Within DFT-PBEsol, Si<sub>2</sub>Tc<sub>2</sub>Th (space group #139) (under +1.6% of biaxial strain in the (001) plane (on the ordered crystal's own axes)) is found to have a N(E) within ~0.4 eV of E<sub>F</sub> of 0.859 states/eV per atom. Within DFT-PBEsol, the (110) surface of zinc-blende InP (space group F-43m) (12.5 Å film) is found to have a VBM depth below vacuum of 5.19 eV. When it is measured, the ionisation energy is 5.85 eV ((110) face, photoemission). a (110)-oriented B2 AlPt surface (space group #221) (10.8 Å film) was studied in DFT-PBEsol, where its N(E) within ~0.2 eV of E<sub>F</sub> equals 0.363 states/eV per atom. A sheet of α-GeSe (space group Pnma) (2 layers) was studied in PBE0@PBE, where its E<sub>vac</sub> − E<sub>CBM</sub> equals 3.04 eV. When GeSe (Pnma) is measured, the electron affinity is 4.27 eV (ionisation energy less the band gap). Within DFT-PBEsol, ClH<sub>3</sub>K<sub>2</sub>Na<sub>2</sub> (space group #139) is found to have an electron effective mass m* of 0.56 m0. CdS<sub>2</sub>Sn (space group #160) was studied in r²SCAN+D3(BJ), where its computed minimum direct band gap equals 0.786 eV. A neutral cadmium antisite on the selenium site (site 2 of 2) in Cd<sub>4</sub>SSe<sub>2</sub>Te (space group #156) (32-atom cell) was studied in DFT-PBE, where its average nearest-neighbor outward relaxation at the defect site equals 0.177 angstrom and its maximum change in position of a host atom equals 0.643 angstrom. A sheet of TiPBr (space group P3m1) (1 layer) was studied in rVV10 (remark: doubtful), where its VBM depth below vacuum equals 5.70 eV.